Ru6Al5Si in Cmmm, #65 was studied in r2SCAN meta-GGA, where its bulk modulus B equals 232 GPa. CdZnTe2 in P3m1 was studied in SCAN, where its calculated direct gap E_g,dir equals 1.108 eV. In the lab, unstrained RuAl2 (Fddd) shows a band gap of 0.3 eV (polycrystal, 95% dense, Arrhenius fit of resistivity above 500 K). C54 RuAl2 (biaxially strained by +2% in the (001) plane) was studied in HSE06 hybrid DFT, where its calculated bandgap energy equals 0.7 eV. Within r2SCAN meta-GGA, Pb4SnS4Te in I4mm, #107 (+1% uniaxial deformation along [100]) is found to have a unit cell dimension c of 31.86 Å, a mass density of 6.903 g/cm3, an average nearest-neighbour interatomic distance of 2.829 Å, a distance from tellurium to the closest atom in its first coordination shell of 3.147 Å, a longest Te–neighbour distance in the first coordination sphere of 3.202 Å and a mean ε_trans of -0.350 %. Within r2SCAN meta-GGA, Al4B2N2As3P in P1, #1 (5 GPa) is found to have a calculated bandgap energy of 0.4 eV. Ge2CdBr6 in P-31m was studied in HSEsol, where its calculated direct gap E_g,dir equals 3.239 eV. Within evGW0@r2SCAN, LaSH in P-6m2, #187 (12 GPa) is found to have a calculated direct gap E_g,dir of 3.996 eV. Within r2SCAN meta-GGA, Y3NiZn2Al3 in P-62m, #189 is found to have a heat of formation of -0.6 eV/atom. Within r2SCAN+D3(BJ), NaGaSe2 in Ibam, #72 is found to have a V/N of 22 Å3/atom. Within PET-OMat-S (machine-learned potential), SrPdFeAl5 in Imm2 is found to have a V/N of 19 Å3/atom. antiperovskite tetracobalt nitride was studied in TM, where its magnetic moment equals 1.3 μB/atom. Cu4P3S4 in P-1, #2 (biaxially strained by -1.6% in the (001) plane) was studied in DFT (PBEsol), where its strain energy E_s equals 3.103 meV per atom and its mean in-plane stress σ_∥ (positive = tensile) equals -1.663 GPa. LaAlHfO5 in C2/c was studied in LAK, where its V/N equals 13 Å3/atom. Within MACE-MPA-0 (machine-learned potential), diiron silicide in P-3m1, #164 (biaxially strained by +1% in the (0001) plane) is found to have a strain energy E_s of 3.096 meV per atom and a mean in-plane stress σ_∥ (positive = tensile) of 4.421 GPa. Within PBEsol+SOC, RbMgCrF6 in P312 is found to have a maximum atom-resolved spin moment of 2.797 μB and a highest atom-resolved orbital moment m_L in absolute value of 0.037 μB. Co8TiMn3Ga4 in Pm-3m, #221 was studied in DFT (PBEsol), where its heat of formation equals -0.3 eV/atom.